First-principles data

GGA-PBEsol gives GaNiMgO₄ (Imma) (+0.5% equibiaxial strain in (100)) a net magnetic moment of 0.14 μB/atom.
TM gives SnFeMg (P4/nmm) (up-down-up-down spin configuration) a net magnetic moment of 0.00 μB/atom.
r2SCAN meta-GGA predicts that Fe₃V (Pm3̄n) (remark: doubtful) has a net magnetic moment of 1.39 μB/atom.
DFT-LDA predicts that Ni₃Pd₂Fe₂ (C2/m) (+1.6% equibiaxial strain in (001)) has a net magnetic moment of 1.15 μB/atom.
TM predicts that NpP (P63/mmc) has a net magnetic moment of 1.89 μB/atom.
r2SCAN+SOC predicts that ferberite (WFeO₄) (+2.25% equibiaxial strain in (001)) has a net magnetic moment of 0.67 μB/atom.
r2SCAN meta-GGA gives inverse Heusler CoFe₂Si (F4̄3m) (+1% equibiaxial strain in (001)) a net magnetic moment of 1.33 μB/atom. In the lab, unstrained CoFe2Si (F-43m) shows a saturation moment per atom of 1.22 μB (polycrystal, 5 K, SQUID magnetometry at 5 T).
r2SCAN+rVV10 predicts that B2 AuTi (Pm3̄m) (remark: doubtful) has a net magnetic moment of 0.57 μB/atom.
HSE06 hybrid DFT predicts that scheelite-type GdAsO₄ (constrained to the GdTaO₄ lattice) has a net magnetic moment of 1.17 μB/atom.
r2SCAN meta-GGA gives Pt₇Co (I4/mmm) (+1.6% biaxial strain in (001), no Poisson relaxation) a net magnetic moment of 0.49 μB/atom.
MS-B86bl predicts that AlNd₂NO₃ (I4mm) (remark: doubtful: the cell isn't fully relaxed) has a net magnetic moment of 0.86 μB/atom.
PBE+U predicts that LuMn6FeO12 (C2/m) has a net magnetic moment of 1.35 μB/atom.
HSE06 hybrid DFT predicts that In₄Co (Im3̄m) has a net magnetic moment of 0.28 μB/atom.
r2SCAN meta-GGA gives CrP₂Se₆ (R3) a net magnetic moment of 0.22 μB/atom.
GGA-PBEsol predicts that NiAu₆Co₂ (Fmmm) has a net magnetic moment of 0.44 μB/atom.
r2SCAN meta-GGA gives FeTlAg₂S₄ (I4̄) a net magnetic moment of 0.61 μB/atom.